## L21 YAg$_2$In
DFT (r2SCAN) results
enthalpy of formation: -0.41 eV atom⁻¹

## Y3Ge4 (Cmcm)
DFT (r2SCAN) results
enthalpy of formation: -0.87 eV atom⁻¹

## BaCaSi (Pnma)
hybrid DFT (HSE06) results
enthalpy of formation: -0.47 eV atom⁻¹

## YNiGe (Pnma)
DFT (r2SCAN) results
enthalpy of formation: -0.83 eV atom⁻¹

## LiNdSb$_2$ (P4/nmm)
DFT (r2SCAN) results
enthalpy of formation: -1.00 eV atom⁻¹

## Nb$_6$PdGa (Pm$\bar{3}$)
DFT (r2SCAN) results
enthalpy of formation: -0.20 eV atom⁻¹

## BaPd$_3$Ge (Imma)
DFT (r2SCAN) results
enthalpy of formation: -0.65 eV atom⁻¹

## Mg3HgS4 (Pmn21)
DFT (r2SCAN) results
enthalpy of formation: -1.29 eV atom⁻¹

## Mg$_3$Bi$_2$Te (C2/m)
r2SCAN+rVV10 results
enthalpy of formation: -0.36 eV atom⁻¹

## FeWO4 (P-1)
r2SCAN+U results
enthalpy of formation: -2.04 eV atom⁻¹
expt.: FeWO4 (P2/c): formation enthalpy = -1155 kJ/mol (powder, 298.15 K)

## Fe$_{11}$O$_{12}$ (P$\bar{1}$)
r2SCAN+U results
enthalpy of formation: -1.47 eV atom⁻¹

## Hf$_2$Pd (I4/mmm)
DFT (r2SCAN) results
enthalpy of formation: -0.52 eV atom⁻¹

## Mo$_2$SBr$_2$ (Cmcm)
r2SCAN+rVV10 results
enthalpy of formation: -0.82 eV atom⁻¹

## silver aluminum telluride (P$\bar{4}$m2)
DFT (r2SCAN) results
enthalpy of formation: -0.41 eV atom⁻¹

## Ca6HfS8 (Fm-3m)
DFT (r2SCAN) results
enthalpy of formation: -2.34 eV atom⁻¹

## SrTb$_2$O$_4$ (Pnma)
DFT (r2SCAN) results
enthalpy of formation: -3.63 eV atom⁻¹